We ran r2SCAN meta-GGA on the (001) facet of BaO9Te3 [P2_1/m, monoclinic] and found that its semilocal ionisation energy is 6.21 eV and its semilocal electron affinity is 3.88 eV. When the (100) surface of MnGeO4 [Pnma] is calculated with r²SCAN+rVV10, the semilocal ionisation energy is 8.33 eV and the semilocal electron affinity is 6.49 eV. When the (112) facet of BeCsCuTe2 [Pbcm, orthorhombic] is calculated with r²SCAN+rVV10 (remark: about 0.4 eV more on a face of like energy), the semilocal ionisation energy is 4.07 eV and the semilocal electron affinity is 2.35 eV. We ran r²SCAN+rVV10 on the (001) facet of O2Ti [Pmmn, orthorhombic] and found that its semilocal ionisation energy is 8.71 eV and its semilocal electron affinity is 5.24 eV. Experiment gives O2Ti (P42/mnm) an ionisation energy of 7.57 eV (single crystal, (001) face, UPS work function plus XPS valence-band edge). Experiment gives O2Ti (phase not stated) an electron affinity of 4.1 eV. When the (40-41) facet of Be6CdH12 [R-3, rhombohedral] (against: Si) is calculated with r²SCAN+rVV10, the semilocal ionisation energy is 5.14 eV and the semilocal electron affinity is 2.31 eV. We ran r²SCAN+rVV10 on the (100) facet of F7GaPb [P2_1, monoclinic] and found that its semilocal ionisation energy is 11.53 eV and its semilocal electron affinity is 9.35 eV. We ran r²SCAN+rVV10 on the (100) facet of FGaO [Pmmn, orthorhombic] (atoms: as cut) and found that its semilocal ionisation energy is 6.18 eV and its semilocal electron affinity is 2.28 eV. When the (0001) facet of CsO8P2Ta [P-3, trigonal] is calculated with r²SCAN+rVV10, the semilocal ionisation energy is 6.03 eV and the semilocal electron affinity is 1.80 eV. When the (101) surface of RbAg2VO4 [I-42m] (against: CdTe) is calculated with r²SCAN+rVV10 (remark: about 1.7 eV more on a face of like energy), the semilocal ionisation energy is 3.81 eV and the semilocal electron affinity is 2.14 eV. We ran r2SCAN meta-GGA on the (001) surface of Ca2NF [Pmmn] and found that its semilocal ionisation energy is 1.94 eV and its semilocal electron affinity is -0.54 eV. We ran r²SCAN+rVV10 on the (001) facet of MoO6Te [P2_1, monoclinic] and found that its semilocal ionisation energy is 9.25 eV and its semilocal electron affinity is 6.61 eV. When the (001) facet of BaH3KN2 [P2_1/m, monoclinic] is calculated with r²SCAN+rVV10 (remark: the crystal distorts in a learned potential), the semilocal ionisation energy is 2.21 eV and the semilocal electron affinity is 0.77 eV. When the (0001) surface of Pb2MgCdTe2O12 [P-3] is calculated with r²SCAN+rVV10, the semilocal ionisation energy is 7.94 eV and the semilocal electron affinity is 6.43 eV. When the (10-14) facet of dolomite-type B2O6SnSr is calculated with r²SCAN+rVV10 (remark: about 0.9 eV more on a face of like energy), the semilocal ionisation energy is 7.03 eV and the semilocal electron affinity is 2.37 eV. We ran r²SCAN+rVV10 on the (110) surface of Zr2FeNiSb2 [I-42d] and found that its semilocal ionisation energy is 4.15 eV and its semilocal electron affinity is 3.45 eV. We ran r2SCAN meta-GGA on the (100) surface of SrBe2N2 [I4/mcm] and found that its semilocal ionisation energy is 3.30 eV and its semilocal electron affinity is 0.96 eV.